DFT results

Task: estimate the HSE result for LaP3O9 (C2221, orthorhombic).
Answer: calculated bandgap 7.5 eV

Q: What does DD-r²SCANH with spin-orbit coupling give for KNa2I3O9 (P3c1, trigonal)?
A: The calculated bandgap is 5.2 eV.

Task: estimate the HSE result for double perovskite MgLa2GeO6.
Answer: calculated bandgap 6.0 eV

Q: What does HSE give for ordered Hg0.5Zn0.5I2 (Pban, orthorhombic)?
A: The calculated bandgap is 2.4 eV.

Task: estimate the r²SCAN result for LaBiTe (P4/nmm).
Answer: calculated bandgap 0.0 eV

Task: estimate the HSE result for Li11Si6As5Te22 (C2).
Answer: calculated bandgap 0.9 eV

Q: What does HSE give for Hf2RbAsS3 (Cm, monoclinic)?
A: The calculated bandgap is 0.8 eV.

Q: What does r²SCAN give for ordered Cs0.5Na0.5Ni2As2 (P4/mmm, tetragonal)?
A: The calculated bandgap is 0.0 eV.

Task: estimate the HSE06+D3 result for B4COCl6 (R3m).
Answer: calculated bandgap 5.3 eV

Q: What does HSE give for Mg2AsN3 (Cmc21, orthorhombic)?
A: The calculated bandgap is 4.2 eV.

Q: What does HSE give for ZnBa2Cl6 (P-62m, hexagonal)?
A: The calculated bandgap is 5.4 eV.

Task: estimate the HSE result for Ba3V2O8 (R-3m).
Answer: calculated bandgap 5.4 eV
As measured, Ba3V2O8 (R-3m) has an optical gap of 4.0 eV (rhombohedral, fundamental absorption boundary, optical absorption).

Q: What does r²SCAN+rVV10 give for Ba4N2HCl (R-3m)?
A: The calculated bandgap is 1.2 eV.

Task: estimate the an optimally tuned hybrid with spin-orbit coupling result for MoRb2Se4 (P21/m, monoclinic).
Answer: calculated bandgap 2.3 eV

Task: estimate the r²SCAN result for WZnCa2O6 (P21/c, monoclinic).
Answer: calculated bandgap 3.5 eV

Task: estimate the HSE result for As4SeS4 (C2/c, monoclinic).
Answer: calculated bandgap 2.0 eV

Task: estimate the HSE result for chalcopyrite ZnGeP2 (I-42d).
Answer: calculated bandgap 1.9 eV
Measurements on it find a band gap of 2.0 eV (single crystal, absorption edge and electroreflectance).

Q: What does r²SCAN+rVV10 give for TaNa3S4 (P-421c, tetragonal)?
A: The calculated bandgap is 2.5 eV.

Q: What does r²SCAN give for Pb3AgRb (I4mm, tetragonal)?
A: The calculated bandgap is 0.0 eV.

Q: What does HSE give for MgHfN2 (I41/amd)?
A: The calculated bandgap is 1.8 eV.

Q: What does HSE give for CeKIO6 (P312, trigonal)?
A: The calculated bandgap is 3.7 eV.

Q: What does HSE give for AgTaOCl4 (C2)?
A: The calculated bandgap is 3.3 eV.

Task: estimate the HSE result for Lu2SrS4 (Pnma, orthorhombic).
Answer: calculated bandgap 2.7 eV

Task: estimate the HSE result for ScMgBaF7 (Amm2, orthorhombic).
Answer: calculated bandgap 8.3 eV